DFT-PBEsol predicts that a neutral gallium monovacancy (6-fold site) in AlGa8Pd6 [#148] (30 atoms/cell) has a mean density of states in a window of roughly ±0.4 eV centred on E_F of 0.278 states/eV per atom. DFT (LDA) gives the (100) facet of Co2Pt [#62] (7.7 Å thin film) a mean density of states in a window of roughly ±0.2 eV centred on E_F of 1.183 states/eV per atom, a spin polarization near the Fermi level of -59.77 % and a highest spin magnetic moment among all atomic sites of 1.932 μB. DFT-PBEsol predicts that the (100) facet of FeRuTi6 [#139] (4.2 Å thin film) has a mean density of states in a window of roughly ±0.2 eV centred on E_F of 1.330 states/eV per atom. HSE06@PBE predicts that AgInSTe [#24] has a computed energy band gap of 1.05 eV. DFT-HSE06 predicts that the (101) facet of RhSb2Ti5 [#140] (6.9 Å thin film) (remark: doubtful: it includes the strain energy of another functional's geometry) has a surface energy σ of 1.68 J m⁻². PET-OMat-S (machine-learned potential) gives tantalum-site hafnium in Pd6TaV [#123] (1 out of 4) a ΔE_sub of -1.69 eV. DFT-PBEsol predicts that a (110) film of GePtRu3Si3 (t ≈ 11 Å, outermost Si atoms replaced with Pb) has a workfunction of 3.95 eV. HSEsol+SOC predicts that BaAl2Ti2O8 [P-3] has an average electron effective mass of 0.63 m_e. DFT-r2SCAN gives a (10-10) film of BaO (t ≈ 8 Å, outermost Ba atoms replaced with Sr) an electron affinity of 1.27 eV. BEEF-vdW gives a neutral strontium monovacancy (5-fold site) in Sn3Sr5 [#69] (32 atoms/cell) (remark: doubtful) a total magnetization of the cell of 1.975 μB. DFT-PBEsol gives molybdenum-site vanadium in wolframite-type MgMoO4 (1 out of 4) a total magnetization of the cell of 1 μB and a highest spin magnetic moment among all atomic sites of 0.183 μB. MS1 predicts that rutile GeO2 [P42/mnm] has a computed widest DOS gap near the Fermi level E_F of 2.226 eV and a computed energy gap between occupied and unoccupied states of 2.226 eV. When it is measured, the band gap is 4.68 eV (rutile, 10 K, optical absorption).